Simulation summary

CuFe (P4/mmm, no. 123) by WC → density of states N(E) averaged over approximately EF ± 0.2 eV 0.625 states/eV per atom, spin polarization ratio near the Fermi energy -34.48 %, maximum site-projected spin moment 2.511 μ_B [experimental value: Fe0.5Cu0.5 (alloy, Fm-3m): ordered moment 2.35 μB (for Fe, low-temperature saturation magnetization)]
Al₃FeSc₂ (R3̄m, no. 166) by r2SCAN+rVV10 → density of states N(E) averaged over approximately EF ± 0.2 eV 0.802 states/eV per atom, spin polarization ratio near the Fermi energy -25.76 %, maximum site-projected spin moment 2.563 μ_B
HfS₅W (I4mm, no. 107) by WC → density of states N(E) averaged over approximately EF ± 0.2 eV 0.479 states/eV per atom
BaPbS₆Ti₂ (P4/mmm, no. 123) by rSCAN → density of states N(E) averaged over approximately EF ± 0.2 eV 0.211 states/eV per atom
C₃Ge₂HfSi₄ (I4̄m2, no. 119) by PBE → density of states N(E) averaged over approximately EF ± 0.2 eV 0.279 states/eV per atom
HgInPt (P3m1, no. 156), -2.4% biaxial strain in the (0001) plane by WC → density of states N(E) averaged over approximately EF ± 0.2 eV 0.404 states/eV per atom
lutetium monosulfide (F4̄3m, no. 216) by PBEsol → density of states N(E) averaged over approximately EF ± 0.2 eV 0.475 states/eV per atom, average electron speed at the Fermi level 6.146 10⁵ m/s, ΔE relative to the B1 phase 481.5 meV/atom
L12 PdAu3 (Pm-3m) by revPBE → density of states N(E) averaged over approximately EF ± 0.2 eV 0.328 states/eV per atom, average electron speed at the Fermi level 8.226 10⁵ m/s
BFeNi (Fmmm, no. 69), -1.5% uniaxial strain along [001] by PBE → density of states N(E) averaged over approximately EF ± 0.2 eV 0.763 states/eV per atom, spin polarization ratio near the Fermi energy -16.63 %, maximum site-projected spin moment 1.717 μ_B
C₄NbWZr₂ (C2/m, no. 12), -1.2% uniaxial strain along [100] by r2SCAN → density of states N(E) averaged over approximately EF ± 0.2 eV 0.332 states/eV per atom, strain energy per atom 2.559 meV/atom, longitudinal stress in uniaxial tension (+) or compression (−) -5.528 GPa
PbSnAsBi (R3m) by LAK → density of states N(E) averaged over approximately EF ± 0.2 eV 0.404 states/eV per atom, average electron speed at the Fermi level 7.480 10⁵ m/s
AlLiZn (P4mm, no. 99), on the lattice of ZnGaAl by LDA → density of states N(E) averaged over approximately EF ± 0.2 eV 0.358 states/eV per atom, average electron speed at the Fermi level 9.199 10⁵ m/s
AlGd₃Ge (Pm3̄m, no. 221) by revPBE (remark: doubtful) → density of states N(E) averaged over approximately EF ± 0.2 eV 0.856 states/eV per atom, spin polarization ratio near the Fermi energy -49.19 %
C54 titanium digermanide (Fddd, no. 70) by optB86b-vdW → density of states N(E) averaged over approximately EF ± 0.2 eV 0.362 states/eV per atom
FeMnNi₅Pt (Pmm2, no. 25), on the lattice of MnFeCoNi5 by PBE → density of states N(E) averaged over approximately EF ± 0.2 eV 0.805 states/eV per atom, spin polarization ratio near the Fermi energy -16.75 %, maximum site-projected spin moment 3.114 μ_B
Sr2TiNbO6 (P4/mmm) by LDA → density of states N(E) averaged over approximately EF ± 0.2 eV 0.212 states/eV per atom, GH 114.7 GPa, VRH Young's modulus 289.6 GPa, elastic modulus C11 349.8 GPa, elastic modulus C12 157.3 GPa, elastic modulus C13 102.6 GPa
B1 lanthanum monoselenide by PBEsol → density of states N(E) averaged over approximately EF ± 0.2 eV 0.595 states/eV per atom, average electron speed at the Fermi level 6.866 10⁵ m/s
VZn2Ge (P4/mmm), on the lattice of HfZn2Ge by r2SCAN → density of states N(E) averaged over approximately EF ± 0.2 eV 0.562 states/eV per atom, average electron speed at the Fermi level 4.451 10⁵ m/s, spin polarization ratio near the Fermi energy 53.55 %, maximum site-projected spin moment 2.085 μ_B
siderite (iron carbonate) (R3̄c, no. 167), spins ferromagnetic by PBEsol → density of states N(E) averaged over approximately EF ± 0.2 eV 0.900 states/eV per atom, spin polarization ratio near the Fermi energy -100 %, maximum site-projected spin moment 3.587 μ_B [experimental value: FeCO3 (calcite type, R-3c): ordered moment 5 μB (for Fe, neutron diffraction)]
ZrSnAs2I2 (P2/m), +3% biaxial strain in the (100) plane by LDA → density of states N(E) averaged over approximately EF ± 0.2 eV 0.593 states/eV per atom
AuO2F6 (P-1) by r2SCAN+D3(BJ) (remark: doubtful: the average over energy may be far from the value at the Fermi level itself, and can even change the other way) → density of states N(E) averaged over approximately EF ± 0.2 eV 0.704 states/eV per atom
C₃Hf₂Ta (Immm, no. 71) by PBE → density of states N(E) averaged over approximately EF ± 0.2 eV 0.227 states/eV per atom, isotropically averaged Drude plasma energy 5.574 eV, direction-averaged ρλ 12.49 10⁻¹⁶ Ω m²
Ru2CuAl6 (C2/m), at 5 GPa by optB88-vdW → density of states N(E) averaged over approximately EF ± 0.2 eV 0.205 states/eV per atom
titanium monosilicide (Cmmm, no. 65) by r2SCAN → density of states N(E) averaged over approximately EF ± 0.2 eV 0.510 states/eV per atom
B2 MgY by revPBE → density of states N(E) averaged over approximately EF ± 0.2 eV 1.275 states/eV per atom, average electron speed at the Fermi level 3.094 10⁵ m/s
BiFIn₂ (P4/nmm, no. 129), -0.8% biaxial strain in the (001) plane by PBE+D3 → density of states N(E) averaged over approximately EF ± 0.2 eV 0.259 states/eV per atom
MgSn (R3̄m, no. 166) by LDA → density of states N(E) averaged over approximately EF ± 0.2 eV 0.315 states/eV per atom, average electron speed at the Fermi level 12.66 10⁵ m/s
CGeSn₂ (Pm, no. 6), at 3 GPa by PBEsol (remark: doubtful) → density of states N(E) averaged over approximately EF ± 0.2 eV 0.377 states/eV per atom
MoRu₉ (P6̄m2, no. 187), -1% biaxial strain in the (0001) plane by PBE → density of states N(E) averaged over approximately EF ± 0.2 eV 0.850 states/eV per atom
AgIn (Pm3̄m, no. 221), on the lattice of AgCd by r2SCAN+D3(BJ) → density of states N(E) averaged over approximately EF ± 0.2 eV 0.343 states/eV per atom, average electron speed at the Fermi level 12.07 10⁵ m/s
C15 Au₂Na by PBEsol → density of states N(E) averaged over approximately EF ± 0.2 eV 0.227 states/eV per atom
B2 OsZr by r2SCAN+rVV10 → density of states N(E) averaged over approximately EF ± 0.2 eV 0.167 states/eV per atom, average electron speed at the Fermi level 9.602 10⁵ m/s